Simulation summary

With GGA-PBEsol, we obtain for Nb3V2N5 (Amm2) a lattice constant a of 2.772 Å, a lattice constant b of 14.27 Å, a lattice constant c of 4.939 Å, a density of 7.660 g/cm³, a mean distance to the nearest neighbour of 2.132 Å and a shortest distance from Nb to its first shell of neighbours of 2.175 Å.
With LDA, we obtain for SnSi5 (P3m1) a volume of 21.8 Å³/atom.
With GGA-PBE, we obtain for Al2Cu (P-3m1) (+1.2% isotropic strain within the (0001) plane) a density of states within about 0.2 eV of the Fermi level of 0.241 states/eV per atom, a mean Fermi velocity of 10.15 10⁵ m/s and a mean in-plane stress, positive in tension of 2.116 GPa.
Calculations on VSnPtSe6 (P3m1) (+2% biaxial strain in the (0001) plane) with rev-vdW-DF2 yield a density of states within about 0.2 eV of the Fermi level of 0.427 states/eV per atom, a spin polarisation near the Fermi level of 72.45 %, a largest spin moment on one atom of 1.516 μB, an energy relative to the unstrained cell of 6.597 meV/atom and a mean in-plane stress, positive in tension of 2.293 GPa.
With GGA-PBE, we obtain for InCuH2O2 (P-4m2) a density of 5.193 g/cm³, a mean distance to the nearest neighbour of 1.467 Å, a lattice constant a of 4.848 Å, a lattice constant c of 2.889 Å and a mean distance from the In site to its 4 nearest neighbours of 2.430 Å.
Experiment gives Pd (Fm-3m) a volume of 14.75 Å³/atom (diffraction). With AM05, we obtain for dhcp Pd (P63/mmc) a volume of 14.5 Å³/atom.
Calculations on Ba2ZnTeO6 (Fm-3m) (+1% isotropic strain within the (001) plane) with GGA-PBEsol yield a volume of 13.6 Å³/atom.
Experiment gives NbC (Fm-3m) a volume of 11.16 Å³/atom (diffraction). Calculations on rock salt NbC (Fm-3m) with GGA-PBE yield a volume of 11.4 Å³/atom.
Calculations on GaAlN2 (R-3m) (3 GPa) with GGA-PBEsol (remark: without LO-TO splitting) yield a highest zone-center phonon of 694 cm-1.
With GGA-PBE, we obtain for Hf2ZrTiO8 (P-4m2) (+0.8% isotropic strain within the (001) plane) a calculated band gap of 2.13 eV.
Calculations on YSc2InN4 (P2/m) (ε_[001] = +1%, uniaxial) with GGA-PBE yield an electron effective mass of 0.29 m_e.
Calculations on an atomically thin sheet of NiI2 with PET-OMat-S (machine-learned potential) (remark: without LO-TO splitting) yield a highest zone-center phonon of 159 cm-1.
With r2SCAN+rVV10, we obtain for Pb4Sb2S5Te2 (R-3m) (-2.4% uniaxial strain along [1-100]) a calculated smallest direct gap of 0.427 eV.
With HSE, we obtain for Zr3HfO8 (P-4m2) a calculated band gap of 5.83 eV.
Experiment gives GaP (zinc blende, F-43m) a highest zone-centre phonon of 367 cm⁻¹ (Raman spectroscopy). Calculations on wurtzite GaP with PET-MAD-S 1.6 (machine-learned potential) (remark: without LO-TO splitting) yield a highest zone-center phonon of 364 cm-1.
With PET-OMAD-S (machine-learned potential), we obtain for KNbH3 (Pm-3m) (-1% isotropic strain within the (111) plane) an energy relative to the unstrained cell of 0.446 meV/atom and a mean in-plane stress, positive in tension of -0.618 GPa.